{"formula": "GeNi2Sr(10-10) surface", "sg": "R-3m", "case": "9.4 Å film", "xc": "HISS", "theoretical VBM–CBM gap [eV]": 0.00}
{"formula": "U2RhC2", "sg": "I4/mmm", "case": "(001) surface, 18.5 Å film", "experimental value": "bulk U2RhC2 (I4/mmm): band gap 0 eV (a metal, no gap)", "xc": "mBEEF", "theoretical VBM–CBM gap [eV]": 0.00}
{"formula": "Cd2CuGaS2Te2", "sg": "C2", "xc": "HSE", "theoretical VBM–CBM gap [eV]": 1.53}
{"formula": "Au4GeSr5(101) surface", "sg": "P4/mmm", "case": "11.0 Å film", "xc": "HSE", "theoretical VBM–CBM gap [eV]": 0.00}
{"formula": "BaScAuTe3", "sg": "Cmcm", "case": "(110) surface, 12.5 Å film", "xc": "HSE", "remark": "doubtful: the cells may differ in a second way, such as a distortion that only some of them made, so their differences needn't come from the stated change", "theoretical VBM–CBM gap [eV]": 1.55}
{"formula": "ordered AlP0.25As0.25Sb0.5(010) surface", "sg": "Cm", "case": "6.2 Å film", "xc": "HSEsol", "theoretical VBM–CBM gap [eV]": 0.72}
{"formula": "ordered Hg0.4Zn0.6S0.6Te0.4", "sg": "Cm", "xc": "DFT-LDA", "theoretical VBM–CBM gap [eV]": 0.00}
{"formula": "Cd2HgSSe2(010) surface", "sg": "Cmc2_1", "case": "7.4 Å film", "xc": "HSE", "theoretical VBM–CBM gap [eV]": 1.96}